Calculated properties

HSE12 run on Ti5Al2C3 (R-3m), +2% biaxial strain in the (11-20) plane finished: calculated E_g = 0.0 eV
PBEsol run on Mn4CoPd15 intermetallic (P4/mmm), fixed Mn4CoNi15 cell finished: magnetization M = 0.9 μB per atom
r2SCAN run on Br6K2Si (I4/m) finished: formation energy = -1.4 eV per atom
HSE06 run on NiAs-type AlAs (P6_3/mmc), (0001) plane strained biaxially by -2% finished: cell volume per atom = 18 A^3/atom [experiment: unstrained AlAs (F-43m): volume 22.67 Å³/atom (diffraction)]
HSE06 run on MgCdZnSe2S (P1), P1 order with 50% unlike pairs finished: formation energy = -1.0 eV per atom
PBE+U run on sodium lutetium nickel fluoride NaLuNi2F8 (I422) finished: magnetization M = 0.3 μB per atom
r2SCAN run on barium titanium oxide Ba3Ti2O7 (Imm2), (010) plane strained biaxially by -3% (remark: doubtful: two programs disagree under PBEsol) finished: electron band mass = 0.64 mₑ
HSE06 run on BaS4Se2Ta2 (Cm), under 1 GPa pressure finished: cell volume per atom = 27 A^3/atom